Calculations on neutral V_Cd (site 1 of 2) in Mg2Cd2S3Te (space group R3m, rhombohedral) (periodic cell with 32 atoms) with r2SCAN+D3(BJ) (remark: doubtful) yield a total magnetic moment per cell of 0.301 μ_B and a highest spin magnetic moment among all atomic sites of 0.144 μ_B. Calculations on La3Pt3InSn2 (space group Amm2, orthorhombic) with PBEsol yield an elastic Debye temperature θD of 247.0 K. With r2SCAN, we obtain for neutral Co_Ru (site 3 of 4) in Ru6CoCuAl8 (space group P4/mmm, tetragonal) (periodic cell with 32 atoms) a mean radial shift ⟨Δr⟩ of the defect's first neighbours (negative if inward) of -0.020 Å and a maximum host-atom displacement Δr_max of 0.046 Å. Calculations on a thin (100)-oriented layer of In2Te (about 9 Å thick, with thallium in place of the outermost indium) with SOGGA yield a D(E) averaged from about 0.2 eV below to about 0.2 eV above EF of 0.415 states/eV per atom. Calculations on HfZr2NbN4 (space group P4/mmm, tetragonal) with PBEsol yield a volume per atom of 11.4 A^3/atom. Calculations on Sr2NiCuP2 (space group P-6m2) with PET-OMat-S (machine-learned potential) yield a volume per atom of 20.5 A^3/atom. Calculations on Cu2In (space group Cmcm, orthorhombic) with PBEsol yield a D(E) averaged from about 0.2 eV below to about 0.2 eV above EF of 0.283 states/eV per atom. With HSE06, we obtain for neutral Zn_i in CaPt2ZnSi (space group P4/nmm, tetragonal) (periodic cell with 30 atoms) a D(E) averaged from about 0.4 eV below to about 0.4 eV above EF of 0.320 states/eV per atom. With LDA, we obtain for the (0001) surface of HfSi2 (space group P6222) (11.3 Å film) a vacuum work function of 3.54 eV. In the lab, HfSi2 (Cmcm) shows a work function of 4.51 eV (298 K). Calculations on Ba_La in a sheet of LaFI2 (1 out of 9) with r2SCAN yield a vacuum work function of 6.86 eV. Calculations on neutral V_N in Sc8C3N (space group R-3m, rhombohedral) (48-site supercell, all Δμ = 0 relative to the elemental phases) with GAM (remark: doubtful: it includes the strain energy of another functional's geometry) yield an E_f of 2.78 eV. Calculations on γ-Ge3N4 (space group Fd-3m, cubic) with PET-MAD-S 1.6 (machine-learned potential) yield a shear modulus (VRH average) of 169.8 GPa, an E_Hill of 410.2 GPa, an elastic tensor component C11 of 379.4 GPa, an elastic tensor component C12 of 161.0 GPa, an elastic tensor component C44 of 228.3 GPa and a polycrystalline Poisson's ratio ν (Hill average) of 0.208. Experiment gives it a shear modulus of 188 GPa (laser ultrasonics). Calculations on the (100) surface of NbNiAs (space group Pnma) (6.2 Å film) with r2SCAN yield a surface formation energy of 2.28 J m-2. Calculations on an isolated sheet of SbSeCl (space group R-3m, rhombohedral) (2-layer-thick film) with HSE06+D3 yield an electron affinity (EA) of 4.39 eV. With r2SCAN, we obtain for MnGa2S3Te (space group P1, triclinic) a cell parameter a of 5.561 Å, a b of 5.760 Å and a length of lattice vector c of 6.502 Å. Calculations on Ti_Mg (site 2 of 2) in beta-MgMoO4 (space group C2/m, monoclinic) (1 out of 4) with LDA yield a calculated maximum gap around the Fermi energy of 2.918 eV and a calculated highest occupied to lowest unoccupied eigenvalue gap of 0.000 eV. In experiments on undoped MgMoO4 (C2/m), the band gap is 4.97 eV (single crystal, optical absorption edge).